Computed values

At the PBE level, Ba3C [#162] shows an a of 7.746 angstrom and a c-axis lattice parameter of 7.319 angstrom.

At the r2SCAN level, a neutral vanadium antisite on the Ti site in TiVO4 [#65] (24-atom cell) shows an electronic DOS in a window of about ±0.4 eV centered on the Fermi energy of 0.392 states/eV per atom, a spin polarization near the Fermi level of 99.35 %, a net spin magnetic moment per cell of 5 μB and a maximum atom-resolved spin moment of 0.852 μB.

At the PBE level, a (0001)-oriented hexagonal tungsten silicide surface [#180] (4.4 Å film) shows a workfunction of 4.48 eV. In experiments on WSi2 (I4/mmm), the work function is 4.7 eV (300 K).

At the PBEsol level, B4 magnesium selenide shows a cell volume per atom of 26.1 Å³/atom.

At the GFN1-xTB (tight binding) level, a neutral Se antisite on the Pt site (Se_Pt) in 1T-platinum(IV) selenide (under -2% of biaxial strain in the (0001) plane, 27-atom cell) shows an electronic DOS in a window of about ±0.4 eV centered on the Fermi energy of 0.294 states/eV per atom.

At the HSE06@PBE level, a (010)-oriented Cd3SSe2 surface [#44] (12.7 Å film) shows an ionisation energy of 6.35 eV.

According to PET-OMat-S (machine-learned potential), MoO3 (molybdic oxide) [#129] has a cell volume per atom of 14.6 Å³/atom. In experiments on MoO3 (Pnma), the volume is 12.69 Å³/atom (diffraction).

According to PET-MAD-S 1.6 (machine-learned potential), TiWN [#156] has a bulk modulus B of 270 GPa.

At the PBE level, ordered Ge2.5Si0.5N4 [#216] shows an a of 8.225 angstrom.

According to PBE, a (010)-oriented PtNiGeSi surface [#11] (5.4 Å film) has a surface formation energy of 1.36 J/m².

At the PBE level, MoNiSi4 [C2/m] shows a calculated band gap Eg of 0.00 eV.

According to HSE06@PBE, a (11-20)-oriented ordered AlP0.5As0.5 surface [#156] (4.0 Å film) has a calculated band gap Eg of 2.86 eV.

According to PBE, a (110)-oriented Li2PdGa surface [#216] (10.6 Å film) has an electronic DOS in a window of about ±0.2 eV centered on the Fermi energy of 0.368 states/eV per atom.

According to PBE, Ga replacing Si (Ga_Si) (site 4 of 6) in Si6Ge5Sn [#156] (5.56% Ga) has an a of 4.019 angstrom, a c-axis lattice parameter of 19.77 angstrom, a mean dopant–neighbour distance over the 4 closest atoms of 2.474 angstrom and a change in average atomic volume of 0.283 %.

At the PBE+D3(BJ) level, Mo2S2SeTe [Cm] shows a calculated lowest direct bandgap of 1.238 eV.

According to PBEsol, Ni [Fm-3m] has a cell volume per atom of 10.4 Å³/atom. When it is measured, the volume is 10.94 Å³/atom (293 K, diffraction).